DFT results

Ag2ZnSiS4 (Pc), +1.5% uniaxial strain along [001] | HSE06 | largest Si–ligand distance in the first coordination shell 2.136 Å | strain averaged over the two transverse directions -0.500 %
orthorhombic Nb$_2$Ag intermetallic (Cmmm) | PBEsol | elastic Debye temperature θ$_D$ 305.0 K
monoclinic C$_8$H$_8$BrNSe$_2$ (P2$_1$) | LDA (remark: doubtful) | hole effective mass m$_h$* harmonically averaged over directions 4.360 m_0
YAlO3 (Pnma) | PBEsol | hole effective mass m$_h$* harmonically averaged over directions 1.013 m_0
orthorhombic BaAu intermetallic (Pnma), under uniaxial strain of +1.5% in the [010] direction | PBEsol | V/N 31.7 Å³ per atom [expt.: unstrained BaAu (Pnma): volume 32.83 Å³/atom (diffraction)]
Ti7Ni (Im-3m) | PBEsol | E$_{form}$ 0.01 eV/atom
orthorhombic cobalt nickel indium antimonide (CoNiInSb) (Pmma), (100) in-plane biaxial strain of -3% | PBEsol | unit cell dimension a 5.206 Å | lattice parameter b 3.830 Å | lattice constant c 6.591 Å | density 8.949 g/cc | average nearest-neighbor distance ⟨d$_{NN}$⟩ 2.537 Å | shortest Ni–neighbor distance in the first coordination shell 2.586 Å
C9H6FNO3Se (P-1) | HSE06+D3 | V/N 11.1 Å³ per atom
high-pressure clinoenstatite (magnesium metasilicate), [001]–[010] shear strain: +5.4% | rigid-ion Morse (force field) | total energy per atom referenced to zero strain 7.014 meV per atom | shear stress σ$_s$ 3.732 GPa
tetragonal cobalt indium germanide (Co$_4$In$_3$Ge) (P4/mmm), at a pressure of 10 GPa | HSE06 | computed VBM–CBM gap 0.00 eV
AlN (F-43m), at 12 GPa | LAK | V/N 10.0 Å³ per atom [expt.: AlN (P63mc) at ambient pressure: volume 10.43 Å³/atom (diffraction)]
trigonal In$_2$Al$_2$STe$_3$ (P3m1) | r2SCAN+D3(BJ) | CBM effective mass 0.20 m_0
monoclinic niobium vanadium cobalt silicide (Nb$_3$VCo$_2$Si$_4$) (C2) | r2SCAN | ⟨d$_{NN}$⟩ (V site, 15-fold coordination) 2.874 Å
tetragonal tantalum arsenide (TaAs) (I4$_1$md), under uniaxial strain of -2% in the [100] direction | r2SCAN+D3(BJ)-ATM | V/N 17.1 Å³ per atom
cubic Cl₆Cs₂LiSb (Fm3̄m) | r2SCAN | bulk modulus B 24 GPa
triclinic Sr$_8$Sn$_3$GeP$_8$ (P1) | AK13 | computed E$_g$^dir 1.096 eV
trigonal ordered PbI$_{1.5}$Br$_{0.5}$ (P$\bar{3}$m1), same cell size and shape as Ba$_2$I$_3$Br | MN12-SX (remark: doubtful) | hole effective mass m$_h$* harmonically averaged over directions 1.652 m_0
rhombohedral zinc selenide (ZnSe) (R3m) | mTASK | computed E$_g$^dir 2.999 eV [expt.: ZnSe (F-43m): band gap 2.7 eV (p-type)]
monoclinic GeSeS (P2/m) | MACE-MPA-0 (machine-learned potential) | bulk modulus B 55 GPa
ZrPtS4 (P2/m), +2% biaxial strain in the (100) plane | r2SCAN+D3(BJ) | hole effective mass m$_h$* harmonically averaged over directions 0.716 m_0 | total energy per atom referenced to zero strain 7.268 meV per atom | mean in-plane stress (negative in compression) 2.836 GPa
rhombohedral sodium chromium selenide (NaCrSe$_2$) (R$\bar{3}$m) | PBEsol+SOC | largest local spin magnetic moment μ$_{spin}$ 2.967 Bohr magnetons | maximum on-site orbital magnetic moment (absolute value) 0.005 Bohr magnetons [expt.: ordered moment 2.36 μB (for Cr, powder neutron diffraction)]
RuPt2Ni2Ga5 (P4mm) | TM (remark: doubtful: it includes the strain energy of another functional's geometry) | E$_{form}$ -0.50 eV/atom
trigonal Ba$_3$ZnTaNbO$_9$ (P3m1) | HSE06 | computed VBM–CBM gap 4.69 eV
NiTiO3 (R32), R32 order with 88% unlike pairs | vdW-DF2 (remark: not the ground state) | largest local spin magnetic moment μ$_{spin}$ 1.510 Bohr magnetons [expt.: NiTiO3 (R-3): ordered moment 2.25 μB (powder, for Ni, neutron diffraction)]